compound; space group; system; theory; remark; result; experimental value
rhombohedral GeSb2Se2Te2; R3m, No. 160; -; HSE06 hybrid DFT; -; theoretical E_gap 0.56 eV; -
K2TaAsO6; Fm-3m; -; MACE-MPA-0 (machine-learned potential); -; compression modulus 161 GPa; -
InGaAlSb3; Imm2; (100) surface, 8.9 Å film; GGA-PBEsol; -; "average nearest-neighbor distance ⟨dNN⟩ 2.681 Å; film thickness t from the outermost nuclear positions 7.327 Å; shortest nearest-neighbor distance 2.627 Å"; -
BaPbSn2O6; I-42m; -; GGA-PBE; -; cell volume per atom 14.4 Å3/atom; -
cubic SrSiO3 (strontium metasilicate); Pm-3m, No. 221; Sb at the Si position, 1 in 8; WC; doubtful; "total spin magnetic moment of the cell 0.481 Bohr magnetons; maximum site-projected spin moment 0.082 Bohr magnetons"; -
In3Al2As5; R3m; neutral In-on-Al antisite (site 1 of 2), 40-atom cell, from the pure elements; r2SCAN+rVV10; -; formation enthalpy 0.37 eV; -
ordered FeS0.5Te0.375Se0.125; -; freestanding sheet; WC; doubtful: the cell and its end members may not have kept one structure; mixing enthalpy ΔH_mix with respect to Fe2SSe and Fe2STe in the same 2D structure -0.29 meV atom⁻¹; -
tetragonal RhTaO4(110) slab; I4_1md, No. 109; 7.1 Å film; revTPSS; -; IP 6.55 eV; -
rhombohedral HfNbC2; R-3m, No. 166; -; MACE-MPA-0 (machine-learned potential); -; cell volume per atom 11.9 Å3/atom; -
hexagonal Cu3Sn(0001) slab; P6_3/mmc, No. 194; 4.2 Å film; GGA-PBEsol; -; surface energy per unit area 1.16 J/m2; -
wolframite nickel tungstate(001) slab; -; 4.9 Å film; DFT-LDA; -; surface energy per unit area 1.42 J/m2; -
GeSi2N4; Pm; neutral Si vacancy (site 2 of 4), 42-atom cell; GGA-PBEsol; -; "average outward displacement of the defect's nearest neighbors 0.124 Å; maximum change in position of a host atom 0.241 Å"; -
Y2O3; R-3c; (0001) surface, 14.9 Å film; HSE06@PBE; -; theoretical smallest direct gap 3.840 eV; bulk Y2O3 (bixbyite, Ia-3): band gap = 5.5 eV
C (carbon); -; As at a substitutional site in a sheet, 1 in 54; GGA-PBE; -; work function Φ 4.29 eV; -
orthorhombic Si2N2O (disilicon dinitride oxide); Cmc2_1, No. 36; (110) slab, 14.1 Å film; GGA-PBE; -; IP 6.85 eV; -
InTl2GaSe4; P2/m; (110) surface, 6.8 Å film; GGA-PBEsol; -; IP 5.49 eV; -
MgZnO2; P3m1; (11-20) surface, 4.9 Å film; GGA-PBEsol; -; surface energy per unit area 1.27 J/m2; -
cubic Ta2ReRu(110) slab; Fm-3m, No. 225; 9.0 Å film; SevenNet-l3i5 (machine-learned potential); -; surface energy per unit area 2.22 J/m2; -
tetragonal MoSiC2; P-4m2, No. 115; neutral Si vacancy, 32-atom cell, from the pure elements; MACE-MPA-0 (machine-learned potential); -; formation enthalpy 2.92 eV; -
ThSb2; Cmme; Pb substituting for Sb (5-fold site), under +1.5% of biaxial strain in the (110) plane, 1 in 16; GGA-PBEsol; -; "cell length a 6.148 Å; unit-cell parameter b 6.267 Å; unit cell dimension c 9.134 Å; avg. dopant–NN distance (5 neighbors) 3.274 Å; volume change per atom 0.205 %"; -
monoclinic ordered W0.5Mo0.5Si2; C2/m, No. 12; -; PET-OMAD-S (machine-learned potential); -; compression modulus 208 GPa; -
trigonal ordered Sn0.25Si1.25Ge0.5C; P3m1, No. 156; P at the Ge position (3-fold site), 25% P; AM05; -; density of electronic states g(E) within roughly 0.4 eV on either side of the Fermi level 0.234 states/eV per atom; -
hexagonal potassium antimonide(0001) slab; -; 21.4 Å film; HSE06@PBE; -; theoretical E_gap 0.98 eV; bulk K3Sb (α, P63/mmc): band gap = 1.1 eV
HfSnS2Se2; P2/m; sheet, 3 layers; r2SCAN+rVV10; -; work function Φ 6.22 eV; -
monoclinic Pt3ZnSO5; Pm, No. 6; -; WC; -; conduction-band effective mass 0.59 m_e; -
cubic ordered PbTe0.25S0.75; Pm-3m, No. 221; -; PET-MAD-S 1.6 (machine-learned potential); doubtful: the cell and its end members may not have kept one structure; enthalpy of mixing ΔH_mix from the Fm-3m end members PbS and PbTe 74.52 meV atom⁻¹; -
hexagonal La2SSe2; P-6m2, No. 187; neutral Se vacancy, 35-atom cell, from the pure elements; GGA-PBE; -; formation enthalpy 2.20 eV; -
trigonal TaWMoN3; P3m1, No. 156; neutral N vacancy (next to 3 Ta and 3 W), 24-atom cell, from the pure elements; GGA-PBEsol; doubtful: it includes the strain energy of another functional's geometry; formation enthalpy 2.38 eV; -
rhombohedral PbSnSTe(11-20) slab; R3m, No. 160; 6.6 Å film; HSE06 hybrid DFT; -; theoretical E_gap 0.80 eV; -
monoclinic ordered WTaSe0.5S0.5Te3; Pm, No. 6; -; r2SCAN meta-GGA; -; density of electronic states g(E) within roughly 0.4 eV on either side of the Fermi level 0.382 states/eV per atom; -
beta-molybdenum disilicide; P6_222, No. 180; -; AM05; doubtful: the gap is so narrow that the bands may be crossed or inverted; theoretical E_gap 0.04 eV; -
HfSn2S5Se; -; freestanding sheet; GGA-PBEsol; -; IP 6.11 eV; -